In5AlSb6 (R3) by PBE0 -> computed Eg (direct) 1.191 eV
MgSc2HfO6 (R-3) by HSE -> computed Eg (direct) 6.529 eV
hexagonal-diamond Ge (P63/mmc), -1.5% uniaxial strain along [1-100] by HSE -> computed Eg (direct) 0.330 eV
Be2Sn2P3Sb (C2), on the lattice of Be2Sn2P3As by HSE -> computed Eg (direct) 0.972 eV
cubic BaF2 (Fm-3m), -3% biaxial strain in the (001) plane by LDA -> computed Eg (direct) 6.724 eV [measured: unstrained BaF2 (Fm-3m): smallest direct gap = 11.0 eV (far-UV reflectance)]
CdGe2Cl6 (C2/m) by HSE -> computed Eg (direct) 4.157 eV
Ga5PAs4 (I-4) by r2SCAN+rVV10 -> computed Eg (direct) 1.198 eV [measured: Ga5PAs4 (alloy, F-43m): band gap = 1.62 eV (300 K)]
Pb3CdSe3Te (R3m) by HSEsol -> computed Eg (direct) 0.936 eV, harmonic mean of the directional hole effective masses 0.276 m0
HgO (P3221) by PBEsol0 -> computed Eg (direct) 3.055 eV
CuAgGeS2Te (Cm), (010) biaxial strain, ε = -1.5% by HSE -> computed Eg (direct) 1.186 eV
Ge2SSe3 (Cm), (001) biaxial strain, ε = -2.4% by HSE06+D3(BJ) -> computed Eg (direct) 2.067 eV, E(ε) − E(0) 7.072 meV per atom, average in-plane stress (tensile positive) -1.832 GPa
SnSi5 (I-4m2), +3% [001] uniaxial strain, lateral dimensions fixed by HSE -> computed Eg (direct) 1.030 eV
InGaAl2N4 (R-3m), -3% uniaxial strain along [0001] by WC -> computed Eg (direct) 2.449 eV
InGaAl4Sb6 (P3m1) by r²SCAN -> computed Eg (direct) 0.480 eV
ScNbS4 (C2/m) by HSE -> computed Eg (direct) 1.744 eV
stishovite (SiO2) (P42/mnm), -3% [100] uniaxial strain, lateral dimensions fixed by SCAN -> computed Eg (direct) 6.967 eV [measured: unstrained SiO2 (P42/mnm): optical gap = 8.75 eV (single crystal, 290 K, optical absorption threshold)]
MgZn2S3 (P63mc) by DD-PBE0 -> computed Eg (direct) 3.955 eV
2H-BaNiO3, (0001) biaxial strain, ε = +1% by rev-vdW-DF2 -> computed Eg (direct) 1.270 eV
MgTeO4 (I-4) by AM05 -> computed Eg (direct) 3.231 eV
Pb2Zn2SSe3 (Pm), at the lattice parameters of Pb2Cd2SSe3 by optPBE-vdW (remark: doubtful: this method may have relaxed the cell to another structure than the given one) -> computed Eg (direct) 0.751 eV
MgHg2Zn2Se5 (Imm2) by MVS -> computed Eg (direct) 1.577 eV
Cs2PdSe2 (Immm), at the lattice parameters of Cs2PdS2 by DD-r2SCANH -> computed Eg (direct) 2.693 eV
S (C2/m) by rVV10 -> computed Eg (direct) 0.887 eV
wurtzite GaP (P63mc), +1.5% biaxial strain in the (11-20) plane by HSE -> computed Eg (direct) 2.151 eV [measured: GaP (P63mc): band gap = 2.19 eV (nanostructure, film, 10 K, photoluminescence excitation)]